Computed values

We ran LDA on Ga6WTa (C2/m) and found that its DOS near EF (about ±0.2 eV) is 0.461 states/eV per atom.

We ran GGA-PBEsol on TaZrTi2O8 (Cmm2) and found that its enthalpy of formation is -3.14 eV atom⁻¹.

When AlGa2LuO6 (R3) (cell parameters taken from ScGa2AlO6) is calculated with GGA-PBEsol, the hole effective mass (harmonic mean over directions) is 1.775 mₑ.

When Sn3SiO8 (Cmmm) (at 20 gigapascals) is calculated with GGA-PBE, the volume is 10.4 Å³/atom.

We ran GGA-PBE on GeSi5 (Pm) (+2.4% shear strain between [010] and [001]) and found that its hole effective mass (harmonic mean over directions) is 0.199 mₑ.

We ran LDA on NiTaSi (F-43m) and found that its DOS near EF (about ±0.2 eV) is 0.733 states/eV per atom and its mean Fermi velocity ⟨vF⟩ is 3.810 10⁵ m/s.

When InBNSb (Cm) is calculated with PET-MAD-S 1.6 (machine-learned potential), the wavenumber of the lowest-lying optical phonon at the Brillouin zone centre (negative if imaginary) is 22.20 cm⁻¹.

In the lab, ZnSe0.5Te0.5 (alloy, F-43m) shows a band gap of 2.3 eV. We ran B3LYP on Zn2SeTe (P3m1) and found that its calculated band gap is 1.68 eV.

We ran GGA-PBE on CdMnTe2 (Cm) (+0.75% biaxial strain in the (001) plane) and found that its largest single-site spin moment (m_max) is 4.670 μB, its E_strained − E_unstrained is 0.822 meV/atom and its half-trace of the in-plane stress tensor (compression negative) is 0.511 GPa.

We ran GGA-PBEsol on RuFe2Pd (P4/mmm) (remark: doubtful) and found that its magnetic moment is 0.00 Bohr magnetons per atom.

We ran HSE03 on SnHfO4 (P4/mmm) and found that its calculated band gap is 2.00 eV.

In the lab, SiO2 (P41212) shows a volume of 14.27 Å³/atom (296 K, diffraction). When low cristobalite (SiO2) is calculated with WC, the volume is 13.4 Å³/atom.

We ran PBEsol+U on Zn2SSe (P-4m2) and found that its volume is 20.8 Å³/atom.

We ran GGA-PBE on a sheet of ZrTaS2Te2 and found that its WF is 4.77 eV.

When FeLiS2 (P-3m1) is calculated with LDA, the volume is 13.3 Å³/atom.

When LuRbSe2 (R-3m) is calculated with WC, the calculated smallest valence-to-conduction band gap at the same k-point is 2.412 eV.

We ran PBE+U on EuPd2Ge (Pnma) and found that its lattice constant a is 7.756 angstrom, its b is 7.098 angstrom and its unit-cell edge length c is 5.834 angstrom.

When AlGaAsSb (P3m1) (applied [1-100]–[0001] shear of +5.4%) is calculated with LAK (remark: doubtful: the gap is so narrow that the bands may be crossed or inverted), the calculated smallest valence-to-conduction band gap at the same k-point is 0.072 eV.

We ran GGA-PBEsol on Ti2ZnNiO6 (R3) (uniaxial strain ∥ [1-100]: -2%) and found that its largest single-site spin moment (m_max) is 1.490 μB, its E_strained − E_unstrained is 3.009 meV/atom and its uniaxial stress σ (positive in tension) is -4.614 GPa.

When ScN (Fm-3m) is measured, the density is 4.2 g/cm³. We ran GGA-PBE on layered hexagonal ScN and found that its crystal density is 3.624 g/cc, its average nearest-neighbor distance is 2.150 angstrom, its lattice constant a is 3.724 angstrom, its unit-cell edge length c is 4.499 angstrom and its average distance from the Sc site to its 5 nearest neighbors is 2.190 angstrom.

When AlGaCO (P3m1) (uniaxial strain ∥ [0001]: +3.6%) is calculated with GGA-PBEsol, the ⟨ε⊥⟩ is -0.682 %.

When Co3Ge2 (P-6m2) is calculated with LDA (remark: doubtful: it includes the strain energy of another functional's geometry), the enthalpy of formation is -0.19 eV atom⁻¹.

When InMg (P4/mmm) (ε_biax = +2% in the (110) plane) is calculated with PET-OMat-S (machine-learned potential) (remark: doubtful: it relaxed to a cell whose proportions differ from the given one's by over 8%), the wavenumber of the lowest-lying optical phonon at the Brillouin zone centre (negative if imaginary) is 115.0 cm⁻¹.

We ran AM05 on Sc3Al2N5 (R-3m) (-4.5% biaxial strain in the (0001) plane) and found that its E_strained − E_unstrained is 77.00 meV/atom and its half-trace of the in-plane stress tensor (compression negative) is -29.20 GPa.